Computed values

NiSi2 [Fm-3m] by RPBE → lattice constant a 5.479 Å [expt.: a = 5.406 Å (cubic Fm-3m, diffraction)]